Calculated properties

## TaSnS4 in C2/m, no. 12
HSE06+D3(BJ) results
remark: doubtful: it includes the strain energy of another functional's geometry
formation energy: -0.8 eV per atom

## TiO2 in P6222
DFT-PBEsol results
formation energy: -3.0 eV per atom
lab value: TiO2 (phase not stated): formation enthalpy -944.7 kJ/mol (298 K)

## minium (Pb3O4)
DFT-PBEsol results
formation energy: -1.1 eV per atom
lab value: formation enthalpy -1.06 eV/atom (298 K)

## ZnInSiN3 in Cc, no. 9
DFT (LDA) results
formation energy: -1.0 eV per atom

## WMo2Se3Te3 in Cm, no. 8, two-dimensional (2D) nanosheet, layer number N = 1
rev-vdW-DF2 results
formation energy: -0.3 eV per atom

## Ba3Bi2S8 in P-3m1, no. 164
MS1 results
formation energy: -1.0 eV per atom

## Sc3Ni2Ga in P4/mmm, no. 123
DFT-HSE06 results
remark: doubtful: it includes the strain energy of another functional's geometry
formation energy: -0.6 eV per atom

## AuSnSb in P2_13, no. 198
PET-OMat-S (machine-learned potential) results
formation energy: -0.1 eV per atom

## ordered YSn1.5Si0.5 in C222_1, no. 20
DFT-PBEsol results
formation energy: -0.4 eV per atom

## tetragonal KN3
DFT (LDA) results
formation energy: -0.6 eV per atom
lab value: formation enthalpy -1.7 kJ/mol (298 K, tabulated standard enthalpy of formation)

## MgHfCuZn in F-43m, no. 216
DFT-PBEsol results
formation energy: -0.2 eV per atom

## BaAu3TlIn2 in Pm, no. 6
SevenNet-l3i5 (machine-learned potential) results
formation energy: -0.4 eV per atom